DFT results

DFT-PBEsol run on AuCu5Sn6 (No. 162) finished: formation enthalpy = -0.09 eV atom⁻¹
DFT-PBEsol run on YNiZnSi2 (I-4m2), neutral Zn interstitial, 25-atom cell, from the pure elements finished: formation energy E_f = 3.30 eV
DFT-PBEsol run on HfZr3S8 (No. 10), nanosheet, number of layers: 1 finished: ionization potential = 6.47 eV
DFT-HSE06 run on HfWS4(100) (No. 4), d_slab = 11.3 Å (remark: doubtful: the gap is so narrow that the bands may be crossed or inverted) finished: calculated minimum direct energy gap = 0.188 eV
OFR2 run on Y3InO (No. 194), Se replacing O, substitution level 1/6 (remark: doubtful: it includes the strain energy of another functional's geometry) finished: substitution energy E_sub = 4.26 eV
DFT-r2SCAN run on Cs2IrCl4Br2(101) (No. 139), d_slab = 11.9 Å finished: ionization potential = 5.76 eV
DFT-PBEsol run on Y3Ir(100) (No. 62), d_slab = 3.6 Å finished: density of states N(E) averaged over approximately EF ± 0.2 eV = 1.434 states/eV per atom
SOGGA11 run on TaRuB (Pmma), neutral Ta vacancy (11-fold site), 36-atom cell, from the pure elements (remark: doubtful: it includes the strain energy of another functional's geometry) finished: formation energy E_f = 2.87 eV
optPBE-vdW run on CsInBr2 (C2/c) finished: reciprocal of the direction-averaged inverse hole effective mass = 0.759 mₑ
DFT-PBEsol run on NbWO4 (No. 109) (remark: without LO-TO splitting) finished: ω_max(Γ) = 789 1/cm
HSE12s run on cubic perovskite strontium ferrate(IV), Ge replacing Fe, dopant: Ge, 12.5% finished: density of states N(E) averaged over approximately EF ± 0.4 eV = 0.100 states/eV per atom, spin polarisation near the Fermi level = 77.69 %, total spin moment per cell = 28 μB, maximum site-projected spin moment = 4.037 μB
r2SCAN-L run on Ta2V3Mo (No. 166) finished: density of states N(E) averaged over approximately EF ± 0.4 eV = 0.744 states/eV per atom
MS-B86bl run on MnCo2Se6 (C2/m) finished: density of states N(E) averaged over approximately EF ± 0.2 eV = 0.442 states/eV per atom, spin polarisation near the Fermi level = 1.93 %, maximum site-projected spin moment = 3.114 μB
rev-vdW-DF2 run on TaPbSe2 (No. 63) finished: calculated band gap = 0.00 eV [experiment: TaPbSe2 (P-6m2): band gap 0 eV (a metal, no gap)]
MACE-MPA-0 (machine-learned potential) run on ZnInGeAs3 (No. 8) (remark: without LO-TO splitting) finished: ω_max(Γ) = 243 1/cm
DFT-PBEsol run on Al2InGaTeSeS2 (No. 6) finished: formation enthalpy = -0.51 eV atom⁻¹
DFT (LDA) run on BaMgPt2Al(100) (No. 119), d_slab = 6.4 Å finished: calculated band gap = 0.00 eV
MGGAC run on AgSb3 (No. 166), neutral N in an interstitial position, 52 atoms per supercell finished: density of states N(E) averaged over approximately EF ± 0.4 eV = 0.450 states/eV per atom
r2SCAN+rVV10 run on TaRhNi4 (No. 216) finished: calculated band gap = 0.00 eV
DFT-r2SCAN run on CaYAgIn (No. 216) finished: density of states N(E) averaged over approximately EF ± 0.4 eV = 0.484 states/eV per atom
optB88-vdW run on periclase (magnesium monoxide), Sn replacing Mg, substitution level 1/16 (remark: doubtful: it includes the strain energy of another functional's geometry) finished: substitution energy E_sub = 6.29 eV
DFT-PBEsol run on Ga3Al4P4As3 (No. 160), S replacing P (site 2 of 4), substitution level 1/12 finished: substitution energy E_sub = 0.34 eV
DFT-HSE06 run on V4GaGeC2 (No. 187) finished: calculated band gap = 0.00 eV
DFT-HSE06 run on 2H-barium nickel trioxide, Ca replacing Ni, substitution level 1/6 finished: calculated width of the largest electronic gap close to EF = 2.356 eV, calculated occupied-unoccupied gap = 0.547 eV, total spin moment per cell = 2 μB, maximum site-projected spin moment = 0.244 μB
r2SCANh run on Ba2CuSi2O7 (No. 113), Cl replacing O (site 1 of 3), substitution level 1/28 finished: calculated occupied-unoccupied gap = 0.000 eV, total spin moment per cell = 3 μB, maximum site-projected spin moment = 0.702 μB
r2SCAN+rVV10 run on GeSb2Te4 (R3m), Mn substituting for Sb (site 2 of 2), 1 in 8 finished: unit cell dimension a = 4.189 Å, c lattice constant = 42.51 Å, average distance from the dopant site to its 6 nearest neighbors = 2.930 Å, atomic volume change ΔΩ/Ω0 = -2.421 %
r2SCAN+D3(BJ) run on W2Mo2S7Te (No. 6), Bi replacing Mo (next to 5 S and 1 Te), substitution level 1/4 finished: substitution energy E_sub = 6.22 eV
DFT-r2SCAN run on HfTi2GeO8 (No. 8), Bi replacing Ti (5-fold site), substitution level 1/6 finished: total spin moment per cell = 1 μB, maximum site-projected spin moment = 0.216 μB
DFT-HSE06 run on AgNCO (No. 63), Fe replacing Ag, substitution level 1/8 (remark: doubtful: it includes the strain energy of another functional's geometry) finished: substitution energy E_sub = 0.05 eV
DFT-r2SCAN run on Rh6CuAl5 (No. 12), neutral Cu on the Rh site (next to 6 Al and 2 Cu), 36-atom host supercell, chemical potentials taken from the elemental phases finished: formation energy E_f = 1.36 eV
LDA+U run on Ba2CaPd3O6 (Fmmm), Bi substituting for Pd (site 2 of 2), 1 in 6 (remark: doubtful: the moment doesn't fit the electron count, so bands are partly filled on this k-mesh) finished: calculated width of the largest electronic gap close to EF = 0.606 eV, calculated occupied-unoccupied gap = 0.000 eV
MACE-MPA-0 (machine-learned potential) run on GaAlBN3 (No. 4), Zn replacing B, substitution level 1/6 finished: substitution energy E_sub = 2.55 eV